* hexagonal diamond Sn: r²SCAN (remark: without LO-TO splitting) highest zone-center phonon 192 cm-1 [expt.: Sn (β-Sn, I41/amd): highest zone-centre phonon = 126.6 cm⁻¹ (Γ5 mode, zero-pressure value of fit to pressure data, Raman spectroscopy)]
* V₂NP (P6₃/mmc, hexagonal): HSE06 (remark: without LO-TO splitting) highest zone-center phonon 591 cm-1
* Rb2CP2 (C2/m): GGA-PBEsol (remark: without LO-TO splitting) highest zone-center phonon 1284 cm-1
* La₄BiAsSb₂ (P2/m, monoclinic): HSE06 (remark: without LO-TO splitting) highest zone-center phonon 155 cm-1
* NaZnSeH (R-3m, rhombohedral), +1.5% biaxial strain in the (11-20) plane, other dimensions held: GGA-PBEsol (remark: without LO-TO splitting) highest zone-center phonon 1612 cm-1
* Ba₂Sr₂InGa₃Al₄ (I4mm, tetragonal): r²SCAN (remark: without LO-TO splitting) highest zone-center phonon 266 cm-1
* BaTiTa₂O₈ (P-3m1, trigonal): r²SCAN (remark: without LO-TO splitting) highest zone-center phonon 986 cm-1
* Rh₃P₃I₅Br (P31m, trigonal): r²SCAN+D3(BJ) (remark: without LO-TO splitting) highest zone-center phonon 465 cm-1
* Mg₃AsBr₃ (Pm, monoclinic): r²SCAN (remark: without LO-TO splitting) highest zone-center phonon 360 cm-1
* ScGe₂TaO₈ (I-4, tetragonal): r²SCAN (remark: without LO-TO splitting) highest zone-center phonon 818 cm-1
* ZnTeO₄ (P2/c, monoclinic), on the lattice of ZnWO4: GGA-PBEsol (remark: without LO-TO splitting) highest zone-center phonon 755 cm-1
* SrCuSeF (P4/nmm, tetragonal), +2% uniaxial strain along [110]: HISS (remark: without LO-TO splitting) highest zone-center phonon 308 cm-1
* Ba₂MgAu (P3m1, trigonal): MACE-MPA-0 (machine-learned potential) (remark: without LO-TO splitting) highest zone-center phonon 190 cm-1
* SnCd₄Se₂Te₃ (R3m, rhombohedral): GGA-PBEsol (remark: without LO-TO splitting) highest zone-center phonon 155 cm-1
* RbPt₂Se₃ (R-3m, rhombohedral): r²SCAN (remark: without LO-TO splitting) highest zone-center phonon 225 cm-1
* NbGe2 (P6222): SevenNet-l3i5 (machine-learned potential) (remark: without LO-TO splitting) highest zone-center phonon 273 cm-1
* CdHg2Zn2O5 (R3m): GGA-PBEsol (remark: without LO-TO splitting) highest zone-center phonon 560 cm-1
* Pt₂AgGa₂ (P-3m1, trigonal): AM05 (remark: without LO-TO splitting) highest zone-center phonon 218 cm-1
* rutile TiO₂: r²SCAN (remark: without LO-TO splitting) highest zone-center phonon 812 cm-1 [expt.: highest zone-centre phonon = 826 cm⁻¹ (rutile, Raman)]
* CsRbHCl (R3m, rhombohedral), +1.6% biaxial strain in the (0001) plane: r²SCAN (remark: without LO-TO splitting) highest zone-center phonon 541 cm-1
* GeH3Cl (Cmc21), at 1.5 GPa: r²SCAN+D3(BJ) (remark: without LO-TO splitting) highest zone-center phonon 2258 cm-1
* Al₅P₂AsN₂ (I-4m2, tetragonal): r²SCAN (remark: without LO-TO splitting) highest zone-center phonon 594 cm-1
* LaSn2 (P-3m1), on the lattice of SrSn2: r²SCAN (remark: without LO-TO splitting) highest zone-center phonon 112 cm-1
* LaCo2SnSi (I4mm): HSE06 (remark: without LO-TO splitting) highest zone-center phonon 384 cm-1